Calculated properties

formula & space group & case & theory & remark & result & experiment \\
\hline
L10 FePt & P4/mmm & - & SCAN & - & magnetization M 1.7 μ_B/atom & net moment 1.7 μB/atom \\
rhombohedral B6N5As & R32 & at 1.5 GPa & rev-vdW-DF2 & - & volume 10 Å^3/atom & - \\
Mg2Zn2S3Te & P3m1 & - & PET-OMat-S (machine-learned potential) & - & volume 24 Å^3/atom & - \\
trigonal VSe2 & P-3m1 & - & PBE+D3(BJ) & not the ground state & density of states N(E) averaged over approximately EF ± 0.2 eV 0.630 states/eV per atom; mean Fermi velocity ⟨vF⟩ 3.383 10⁵ m/s; spin polarization around the Fermi energy -0.61 %; highest spin magnetic moment among all atomic sites 0.516 Bohr magnetons & - \\
trigonal ZrTe2 & P-3m1 & - & GGA-PBE & - & calculated VBM–CBM gap 0.0 eV & - \\
InAlN2 & P3m1 & -0.5% biaxial strain in the (0001) plane & GGA-PBEsol & - & effective mass of electrons 0.14 m_0 & - \\
monoclinic Sc3Y2AlN6 & Cm & - & SevenNet-l3i5+D3(BJ) (machine-learned potential) & without LO-TO splitting & highest phonon wavenumber at q = 0 (without LO–TO splitting) 678 cm-1 & - \\
Cd8S5Se3 & P3m1 & - & PET-OMat-S (machine-learned potential) & - & volume 28 Å^3/atom & - \\
monoclinic Li5VO5 & C2/c & - & PBE+U & - & formation energy per atom -2.4 eV atom⁻¹ & - \\
tetragonal HfTiO4 & I-4m2 & at 2.5 GPa & GGA-PBEsol & - & volume 12 Å^3/atom & - \\
tetragonal BaPbNb2O6 & P4/mmm & P4/mmm order with 67% unlike pairs & r²SCAN & - & volume 14 Å^3/atom & - \\
hexagonal La2O3 & - & +1.5% biaxial strain in the (0001) plane & PET-OMAD-S (machine-learned potential) & doubtful: it relaxed to a cell whose proportions differ from the given one's by over 8% & volume 16 Å^3/atom & unstrained La2O3 (Ia-3): volume 18.62 Å³/atom (diffraction) \\